First-principles data

Crystal & Space group & Case & Method & Remark & Result & observed \\
\hline
Ba2NbIrO6 & Fm-3m & - & DFT (LDA) & - & VRH shear modulus G 95.45 GPa; Hill-averaged Young's modulus 248.4 GPa; single-crystal elastic constant C11 395.4 GPa; single-crystal elastic constant C12 114.6 GPa; single-crystal elastic constant C44 73.38 GPa & - \\
InGaSb2 & P3m1 & - & DFT (LDA) & - & heat of formation -0.09 eV/atom & - \\
Ga$_4$Al$_3$P$_4$As$_3$ & No. 44 & - & DFT-PBEsol & - & bulk modulus B 79 GPa & - \\
Mo$_4$Ru$_3$Ni$_3$ & No. 156 & - & MS0 & - & DOS within ~0.2 eV of E$_F$ 1.143 states/eV per atom & - \\
Sc$_2$S$_3$ (discandium trisulfide) & No. 70 & - & DFT-r2SCAN & - & average volume per atom 21.4 Å³/atom & - \\
In$_4$NP$_2$As & No. 5 & - & GFN1-xTB (tight binding) & - & configurational energy relative to the ordered Pmm2 structure containing 29% unlike pairs -0.846 meV/atom & - \\
tetragonal TiIr & - & +5.4% shear strain between [001] and [100] & DFT-PBEsol & - & DOS within ~0.2 eV of E$_F$ 0.946 states/eV per atom; ⟨v$_F$⟩ 4.431 10⁵ m/s; elastic strain energy 10.42 meV/atom; tangential stress 4.359 GPa & - \\
V$_2$SnO$_6$ & No. 162 & spins alternating (0001) planes & TM & - & magnetization M 0.00 μB per atom & - \\
Mg$_3$LaSc$_2$ & No. 123 & - & DFT-HSE06 & - & lowest optical phonon frequency at Γ (imaginary shown as negative) 73.78 cm^-1 & - \\
ScGeIO$_6$ & No. 149 & on the lattice of ScPbIO6 & DFT-PBEsol & doubtful: two programs disagree under PBEsol & computed minimum direct band gap 1.210 eV & - \\
Ba$_3$IrO$_6$ & No. 12 & +1.2% biaxial strain in the (010) plane & DFT-PBEsol & - & avg. in-plane stress (+ = tension) 1.708 GPa & - \\
Hf$_2$Zr$_6$ON & No. 225 & +1% uniaxial strain along [110] & DFT-r2SCAN & - & computed electronic band gap 0.00 eV & - \\
EuCa$_6$ & No. 148 & - & DFT-r2SCAN & - & magnetization M 1.11 μB per atom & - \\
Mg5Zn & Amm2 & +1% biaxial strain in the (100) plane & HISS & - & computed electronic band gap 0.00 eV & - \\
ScPb & No. 62 & - & LDA (VWN) & - & DOS within ~0.2 eV of E$_F$ 0.693 states/eV per atom & - \\
Ba$_3$Y$_4$O$_9$ & No. 146 & - & DFT-PBEsol & - & a-axis lattice constant 6.046 Å; cell length c 25.28 Å; theoretical density 5.674 g/cm³; avg. NN distance r$_{NN}$ 2.293 Å; shortest center-to-vertex distance in the Y coordination polyhedron 2.194 Å; longest center-to-vertex distance in the Y coordination polyhedron 2.423 Å & a = 6.11, c = 25.187 Å (293 K, X-ray and neutron powder diffraction) \\